Calculations on TiHfMgSrO6 (F-43m, no. 216) (P = 4 GPa) with HSEsol yield a calculated band gap of 3.07 eV.

In the lab, In0.5Ga0.5N (alloy, wurtzite, P63mc) shows a band gap of 1.75 eV (film, 295 K, optical absorption). With GW (G₀W₀@PBE), we obtain for ordered In0.5Ga0.5N (P-4m2, no. 115) ([110]–[001] shear strain: +3.6%) a calculated minimum direct energy gap of 0.854 eV.

With rev-vdW-DF2, we obtain for PtWSe4 (P2/m) a mass per unit volume of 8.917 g/cm^3, a mean nearest-neighbor separation of 2.542 Å, a unit-cell parameter a of 5.555 Å, a lattice parameter b of 3.545 Å, a c-axis length of 6.574 Å and a β (conventional cell) of 91.86 °.

Calculations on MgLi (P4/mmm, no. 123) with PBEsol (remark: doubtful: the k-mesh, or the interpolation on it, may be too coarse) yield a unit-cell parameter a of 3.371 Å and a c-axis length of 3.500 Å.

Measurements on Pd2MnSb (Fm-3m) find an ordered moment of 4.4 μB (for Mn, magnetic and neutron diffraction study). With PBE, we obtain for Pd2MnSb (Pm-3m, no. 221) a DOS near E_F (about ±0.4 eV) of 0.419 states/eV per atom, a degree of spin polarisation around E_F of -9.65 %, a polycrystalline shear modulus in the Voigt-Reuss-Hill approximation of 23.64 GPa, an aggregate Young's modulus Y (VRH) of 66.53 GPa, a highest Gamma-point phonon wavenumber of the calculated cell of 216.4 cm-1 and a max. atomic spin moment m_s of 3.990 Bohr magnetons.

With r2SCAN, we obtain for ordered Sr0.5Ca0.5RuO3 (I-42m, no. 121) a DOS near E_F (about ±0.2 eV) of 0.287 states/eV per atom, a degree of spin polarisation around E_F of -94.72 % and a max. atomic spin moment m_s of 1.434 Bohr magnetons.

Calculations on Zr3SiO8 (P-43m, no. 215) (uniaxial [110] strain of +2.4%) with r2SCAN yield an atomic volume of 10.7 A^3/atom.

Calculations on H2InFeO4 (Pm, no. 6) with HSE06 yield a magnetic moment per atom of 0.00 Bohr magnetons per atom.